DFT results

Task: estimate the r2SCAN-L result for BiSc2SbS4 (space group C2, #5).
Answer: formation energy -1.4 eV per atom

Task: estimate the vdW-DF3-opt1 result for Al6Cu4CaSr (space group P6/mmm, #191) (remark: doubtful: it includes the strain energy of another functional's geometry).
Answer: formation energy -0.3 eV per atom

Task: estimate the HSE06 hybrid DFT result for TiCsSe2 (space group C2/c, #15).
Answer: formation energy -1.5 eV per atom

Task: estimate the SevenNet-0 (machine-learned potential) result for Nb2Mg2O7 (space group C2/m, #12).
Answer: formation energy -2.7 eV per atom

Task: estimate the PET-OMat-S (machine-learned potential) result for Au9Ti (space group C2/m, #12).
Answer: formation energy -0.1 eV per atom

Q: What does DFT (PBEsol) give for Pt5P2 (space group C2/c, #15)?
A: The formation energy is -0.4 eV per atom.

Q: What does rSCAN give for an atomically thin sheet of In2SeS (remark: doubtful: it includes the strain energy of another functional's geometry)?
A: The formation energy is -0.7 eV per atom.

Q: What does DFT (PBEsol) give for Au2NiLa2 (space group C2/m, #12)?
A: The formation energy is -0.6 eV per atom.

Task: estimate the OFR2 result for Sn3Al3Zn6Zr4 (space group Fmmm, #69) (remark: doubtful: it includes the strain energy of another functional's geometry).
Answer: formation energy -0.4 eV per atom

Task: estimate the WC result for wadsleyite (Mg2SiO4) (remark: doubtful: it includes the strain energy of another functional's geometry).
Answer: formation energy -2.9 eV per atom
In experiments on it, the formation enthalpy is -2142 kJ/mol (β, 298 K).

Q: What does PET-OMAD-S (machine-learned potential) give for Sc6CN2 (space group C2/m, #12)?
A: The formation energy is -1.1 eV per atom.

Q: What does DFT-LDA give for V2CaSr2O8 (space group Cm, #8) (remark: doubtful: it includes the strain energy of another functional's geometry)?
A: The formation energy is -3.3 eV per atom.

Task: estimate the r2SCAN meta-GGA result for BaHBr2 (space group Pm, #6).
Answer: formation energy -2.0 eV per atom

Task: estimate the HSE06 hybrid DFT result for Pb6Pt2SrBa (space group Amm2, #38).
Answer: formation energy -0.5 eV per atom

Q: What does HSE06 hybrid DFT give for Bi2In2CuAg (space group F222, #22) (remark: doubtful: it includes the strain energy of another functional's geometry)?
A: The formation energy is 0.1 eV per atom.

Task: estimate the HSE06 hybrid DFT result for Zn4CuAu2 (space group R-3m, #166) (remark: doubtful: it includes the strain energy of another functional's geometry).
Answer: formation energy -0.2 eV per atom

Task: estimate the r2SCAN-L result for Ni6MgAs3P (space group P-6m2, #187) (remark: doubtful: it includes the strain energy of another functional's geometry).
Answer: formation energy -0.3 eV per atom

Task: estimate the HSE06 hybrid DFT result for Pt4Rh4Ru (space group I4/mmm, #139) (remark: doubtful: it includes the strain energy of another functional's geometry).
Answer: formation energy 0.0 eV per atom

Q: What does SevenNet-l3i5 (machine-learned potential) give for CuY3O6 (space group P-1, #2)?
A: The formation energy is -2.8 eV per atom.

Q: What does DFT-LDA give for GaAlLi2K4P4 (space group I222, #23)?
A: The formation energy is -0.7 eV per atom.

Task: estimate the PET-OMAD-S (machine-learned potential) result for Al6W5 (space group Cmmm, #65).
Answer: formation energy 0.1 eV per atom

Task: estimate the r2SCAN meta-GGA result for SnGe2 (space group Imma, #74).
Answer: formation energy 0.1 eV per atom

Q: What does DFT (PBEsol) give for BaFeP (space group P4/nmm)?
A: The formation energy is -0.8 eV per atom.

Q: What does DFT-LDA give for Cu4Al4RhAg (space group P4/m, #83)?
A: The formation energy is -0.4 eV per atom.

Task: estimate the HSE06 hybrid DFT result for BaNCOI (space group Pnma, #62).
Answer: formation energy -1.5 eV per atom

Task: estimate the DFT (PBEsol) result for Pt3Ni3CoFe (space group C2/m, #12).
Answer: formation energy -0.1 eV per atom

Q: What does DFT-LDA give for AlIr2Ta2Sb (space group I-42d, #122) (remark: doubtful: it includes the strain energy of another functional's geometry)?
A: The formation energy is -0.6 eV per atom.

Task: estimate the optB86b-vdW result for TaHf2Ge2 (space group P4/mbm, #127) (remark: doubtful: it includes the strain energy of another functional's geometry).
Answer: formation energy -0.6 eV per atom

Q: What does r2SCAN meta-GGA give for Cu2B2S2TeSe (space group C2, #5)?
A: The formation energy is -0.2 eV per atom.

Task: estimate the r2SCAN+D3(BJ) result for an atomically thin sheet of Pt2SnS2Se4 (space group C2/m, #12) (1-layer slab).
Answer: formation energy -0.4 eV per atom

Q: What does AM05 give for Cu3SbS4 (space group P-43m, #215) (remark: doubtful: it includes the strain energy of another functional's geometry)?
A: The formation energy is -0.2 eV per atom.
In the lab, Cu3SbS4 (I-42m) shows a formation enthalpy of -248 kJ/mol, or -0.321 eV/atom (powder, 298 K, EMF).

Task: estimate the r2SCAN meta-GGA result for In2GaAlN2P2 (space group Pm).
Answer: formation energy -0.3 eV per atom